Computed values

rhombohedral Li₄(BF₄)₃F (R3) by DFT-PBE => net magnetization 0.00 μB/atom
trigonal Cs₃Sb₂Br₉ by DFT-HSE06 => calculated band gap 2.50 eV [lab value: optical gap = 2.31 eV (layered vacancy-ordered perovskite, powder, UV-vis reflectance)]
β-ZrNCl by DFT-r2SCAN => ΔEf -2.12 eV atom⁻¹
KLiNi2O4 (C2/m) by r²SCAN+U => average volume per atom 10.0 A^3/atom
CrTeBr (I41md) by r²SCAN+rVV10 => net magnetization 1.00 μB/atom
tetragonal AgGaSiSe₄ (I-4) by DFT-HSE06 => calculated minimum direct energy gap 2.86 eV
FeGaN2 (Pna21) by r²SCAN+rVV10 => average volume per atom 11.3 A^3/atom
trigonal TiVCr₂C₄ (P-3m1) by DFT-r2SCAN => ρ 5.87 g/cm3, ΔE vs. competing phases 107 meV per atom, E_coh 6.14 eV atom⁻¹, electronic density of states at the Fermi level N(EF) 0.43 per eV per atom
monoclinic Hg₃Al₂Te₆ (C2) by r²SCAN+rVV10 => net magnetization 0.00 μB/atom
tetragonal Ba₂CeTa₂N₆ (I4/mmm) by r²SCAN+rVV10 => net magnetization 0.00 μB/atom
tetragonal FeCoRuP (P4/nmm) by DFT-r2SCAN => calculated band gap 0.00 eV
Rb4CuAlTe4 (I222) by HSE06, on r²SCAN+rVV10's cells => HSE06 bandgap pressure coefficient dE_g/dP 175.7 meV per GPa
cubic Na₃YCl₆ (Fm-3m) by DFT-HSE06 => calculated minimum direct energy gap 5.20 eV
Yb4ScAlSi4 (P4/m) by DFT-r2SCAN => modulus of rigidity 56.2 GPa, tensile modulus 133 GPa
orthorhombic BaYb₂NiO₅ (Immm) by r²SCAN+U => largest local moment 1.59 Bohr magnetons, μ0M 0.00 T
orthorhombic SrMnO₂ (Cmc2₁) by r²SCAN+U => average volume per atom 14.4 A^3/atom